Calculated properties

Crystal  Space group  System  Method  Remark  Result  expt.
Mo2S2SeTe  Cm  -  DFT-LDA  doubtful: it includes the strain energy of another functional's geometry  formation enthalpy -0.78 eV per atom  -
strontium titanium trioxide (SrTiO<sub>3</sub>)  R-3  (11-20)-oriented surface, 10.7 Å slab  rev-vdW-DF2  -  VBM depth below vacuum 5.89 eV  SrTiO3 (cubic perovskite, Pm-3m): ionisation energy 7.5 eV ((001) face, photoelectron spectroscopy)
Nb2WCN2  P-6m2  -  r²SCAN  -  D(E) averaged from about 0.2 eV below to about 0.2 eV above E<sub>F</sub> 0.241 states/eV per atom  -
Au<sub>8</sub>Ga<sub>3</sub>Sn<sub>2</sub>  C2/m  Si substituting for Ga (8-fold site), 1 out of 6  r²SCAN  -  substitutional energy 0.74 eV  -
ScRh<sub>2</sub>NiB  P4/mmm  neutral Sc vacancy, relative to the pure elements, supercell of 30 atoms  HSE  doubtful: it includes the strain energy of another functional's geometry  energy of formation 6.32 eV  -
Ca2MgO3  Immm  (001) surface, 14.6 Å film  rigid-ion Morse (force field)  -  surface energy per unit area 1.51 J m⁻²  -
MoCr<sub>2</sub>  Fd-3m  neutral Mo vacancy, Mo-rich limit, 24-atom supercell  TM  -  energy of formation 3.94 eV  -
ZrSe<sub>2</sub>Br<sub>2</sub>  P-1  2D form, 2-layer  r2SCAN+D3(BJ)  -  EA 4.42 eV  -